Ag5H4F (R-3m) | SevenNet-l3i5 (machine-learned potential) | mean atomic volume: 11.7 A^3/atom
TiP (R3m) | r2SCAN-L | mean atomic volume: 15.6 A^3/atom
In4AlN5 (Imm2) | GFN1-xTB (tight binding) | mean atomic volume: 16.2 A^3/atom
B3N2As (R32) | r2SCAN+rVV10 | mean atomic volume: 13.2 A^3/atom
AlGa2As2Sb (P3m1) | WC | mean atomic volume: 24.8 A^3/atom
NiAg3 (Pmmm) | MACE-MPA-0 (machine-learned potential) (remark: doubtful: it relaxed to a cell whose proportions differ from the given one's by over 8%) | mean atomic volume: 16.3 A^3/atom
YInSc2Te2 (P4mm) | hybrid DFT (HSE06) | mean atomic volume: 26.5 A^3/atom
BaCaZnIn (F-43m) | DFT (r2SCAN) | mean atomic volume: 31.8 A^3/atom
Gd2Si2O7 (C2/m) | DFT-PBEsol | mean atomic volume: 13.3 A^3/atom [observed: Gd2Si2O7 (P-1): volume 12.29 Å³/atom (diffraction)]
TaNbCo2Si2 (P-4m2) | r2SCAN+rVV10 | mean atomic volume: 14.6 A^3/atom
SnS2 (Fd-3m), uniaxial [001] strain of -1.2% | DFT (r2SCAN) | mean atomic volume: 23.6 A^3/atom
BaGa2 (I41/amd) | WC | mean atomic volume: 27.6 A^3/atom
RuPt5 (Cmmm) | r2SCAN+rVV10 | mean atomic volume: 14.8 A^3/atom
CaAl2Si2-type BaCd2As2 (P-3m1) | PET-OMat-S (machine-learned potential) | mean atomic volume: 28.5 A^3/atom
Pd6CuAu2Zn3 (Cmmm), at 5 GPa | DFT (r2SCAN) | mean atomic volume: 14.2 A^3/atom
Fr2Ag2TiTe4 (C222) | DFT (r2SCAN) | mean atomic volume: 37.5 A^3/atom
IrWO5 (I4mm) | DFT (r2SCAN) | mean atomic volume: 17.6 A^3/atom
RhNi7 (Fm-3m) | PET-OMat-S (machine-learned potential) | mean atomic volume: 11.3 A^3/atom
Rb2Sc2F4BrCl3 (I4mm) | PET-MAD-S 1.6 (machine-learned potential) | mean atomic volume: 23.8 A^3/atom
HgMg3SeTe3 (P3m1) | DFT-PBEsol | mean atomic volume: 31.8 A^3/atom
SrMgZnGa2 (I-4m2) | r2SCAN+SOC | mean atomic volume: 21.9 A^3/atom
Ti2MnVPt4 (Cmmm) | SevenNet-l3i5 (machine-learned potential) | mean atomic volume: 15.1 A^3/atom
Sn2Se3Te (P3m1) | r2SCAN+D3(BJ) | mean atomic volume: 27.8 A^3/atom
Bi2SbAsSe2Te4 (Pm) | HSE06+D3(BJ) | mean atomic volume: 28.7 A^3/atom